DFT results

BInP2 (No. 115) by PET-OMAD-S (machine-learned potential) => compression modulus 101 GPa
AlB2-type B2Sc, (10-10)-plane biaxial strain: +1.6% by CHGNet 0.3.0 (machine-learned potential) => cell volume per atom 10.3 Å³ per atom [lab value: unstrained B2Sc (P6/mmm): volume 10.08 Å³/atom (diffraction)]